Simulation summary

Calculations on La4 O9 Y2 (space group C2/m, #12) with G₀W₀@r²SCAN yield a theoretical Eg,dir − Eg (G0W0, no excitonic effects) of 0.21 eV.
With hybrid DFT (HSE06), we obtain for Be2 Mg2 Se1 Te3 (space group C2, #5) a theoretical minimum vertical gap between the valence and conduction bands of 2.81 eV.
With DFT (r2SCAN), we obtain for the (111) surface of Pd6HgAl (space group Fm-3m) an adsorption energy of intact H2O (r²SCAN) of -0.38 eV.
With r²SCAN+U, at the ground state's structure, we obtain for Al2 B1 O6 Y1 (space group P2_1/c, #14) an estimated energy of the trivalent cerium 5d state below the bottom of the conduction band of 0.89 eV.
Calculations on Al1 O6 Pd2 (space group Pbcn, #60) with DFT (r2SCAN) (remark: the magnetic order is undecided) yield a total magnetic moment per atom of 0.11 μB/atom.
With r²SCAN+rVV10, we obtain for GaV5F24 (space group P-1) a largest local moment of 0.73 μ_B, a magnetization of 0.00 T and an energy of the lowest non-ferromagnetic order relative to the ferromagnetic state of -4 meV per magnetic atom.
With derived from the study of a defect (r²SCAN, against HSE06's band edges), and from the study of self-trapping (r²SCAN, with the carrier's self-interaction removed), we obtain for gurimite (barium orthovanadate) an energy cost of replacing a hole with a proton of -1.61 eV.
With r²SCAN+rVV10, we obtain for Ba1 Ca2 O7 Ru2(111) (space group P4_2/mnm, #136) a workfunction of 2.88 eV.
Calculations on As4 Pt1 Te8 Ti8 (space group R-3m, #166) with DFT (r2SCAN) yield a ρ of 6.76 g/cm³, an energy relative to the most stable decomposition products of 59 meV per atom, a cohesive energy Ec of 4.32 eV atom⁻¹ and a D(EF) of 0.46 per eV per atom.
With hybrid DFT (HSE06), we obtain for copper(I) vanadate (space group C2/c, #15) a theoretical bandgap of 1.58 eV. Measurements on Cu3VO4 (I-42m) find an optical gap of 1.17 eV (roughly, at an unstated temperature, by diffuse reflectance, on a powder).
Calculations on Au2 Na3 Pt1 Sn3(10-10) (space group P-62m, #189) with DFT (r2SCAN) yield a surface energy of 0.58 J/m2.
Calculations on As1 In2 Sb1 (space group P2_12_12_1, #19) with r²SCAN+rVV10 yield a total magnetic moment per atom of 0.00 μB/atom.
Calculations on Al1 As6 Ga3 In2 (space group P1, #1) with the study of doping limits (r²SCAN+rVV10, against HSE06's band edges) yield an n-type doping limit below the conduction band minimum of -0.50 eV and an EF − EV at the p-type doping limit of -0.55 eV.
Calculations on pyrite-type platinum pernitride(100) with DFT (r2SCAN) yield a surface energy of 2.39 J/m2.
Calculations on Bi2 S4 Sb4 Se3 Te4 Zn2 (space group P-3m1, #164) with r²SCAN+rVV10 yield an incompressibility of 36 GPa.
With DFT (r2SCAN), we obtain for Mn1 Nd1 O6 Ti2 (space group P4_2/nmc, #137) a volume per atom of 11.2 Å^3/atom.